DFT results

monoclinic K2SnBr6 was studied in hybrid DFT (HSE06), where its calculated energy gap equals 2.81 eV.
dolomite-type BaTi(BO3)2 (start: r²SCAN) was studied in GW (G0W0@r2SCAN), where its calculated energy gap equals 5.00 eV.
Na2Sr(CO3)2 in R-3, rhombohedral was studied in hybrid DFT (HSE06), where its calculated energy gap equals 6.13 eV.
Within DFT (r2SCAN), TbRhH2 in Fm-3m, cubic (remark: 4f levels left out) is found to have a calculated energy gap of 0.00 eV.
Within r2SCAN+rVV10, TlSbF6 in R-3m, rhombohedral is found to have a calculated energy gap of 4.65 eV.
Within hybrid DFT (HSE06), Zn2GeSe2S2 in Fmm2, orthorhombic is found to have a calculated energy gap of 3.05 eV.
Within hybrid DFT (HSE06), TaIBr2F6 in C2 is found to have a calculated energy gap of 3.11 eV.
Within hybrid DFT (HSE06), KAlF4 in Amm2 is found to have a calculated energy gap of 9.36 eV.
ZrO2SCl4 in P-1 was studied in hybrid DFT (HSE06), where its calculated energy gap equals 3.44 eV.
Within DD-r2SCANH with spin-orbit coupling, InGaS2 in P-1, triclinic is found to have a calculated energy gap of 2.75 eV.
SrSc2O4 in Pnma was studied in DFT (r2SCAN), where its calculated energy gap equals 4.01 eV.
Within hybrid DFT (HSE06), Cs2S2O8 in C2/m is found to have a calculated energy gap of 6.33 eV.
KCdSb in P4/nmm was studied in hybrid DFT (HSE06), where its calculated energy gap equals 0.34 eV.
Within DFT (r2SCAN), BaThPd2P2 in P63/mmc, hexagonal is found to have a calculated energy gap of 0.00 eV.
Pb2PaO4Cl in P4/mmm, tetragonal was studied in hybrid DFT (HSE06), where its calculated energy gap equals 3.40 eV.
Within HSE06+D3, CuScSe2 in P3m1, trigonal is found to have a calculated energy gap of 1.52 eV.
Within DFT (r2SCAN), Cu2ZrS3 in Pmma, orthorhombic is found to have a calculated energy gap of 0.28 eV.
Within GW (G0W0@r2SCAN), Li10Zn4O9 in P42/nmc, tetragonal is found to have a calculated energy gap of 5.11 eV.
SiH2 in Pnma, orthorhombic was studied in hybrid DFT (HSE06), where its calculated energy gap equals 3.95 eV.
Within hybrid DFT (HSE06), CaPbF6 in R-3 is found to have a calculated energy gap of 5.96 eV.
Within hybrid DFT (HSE06), Cs2SbF7 in Fm-3m, cubic is found to have a calculated energy gap of 2.43 eV.
Within DFT (r2SCAN), MgPt in P4/mmm, tetragonal is found to have a calculated energy gap of 0.00 eV.
In experiments on CuSbSe2 (Pnma), the optical gap is 1.04 eV (taken as an indirect gap, at an unstated temperature, by diffuse reflectance, on a powder). Within HSE06+D3, CuSbSe2 in Pnma, orthorhombic is found to have a calculated energy gap of 0.61 eV.
Hg2ICl in I4mm, tetragonal was studied in HSE06+D3, where its calculated energy gap equals 2.57 eV.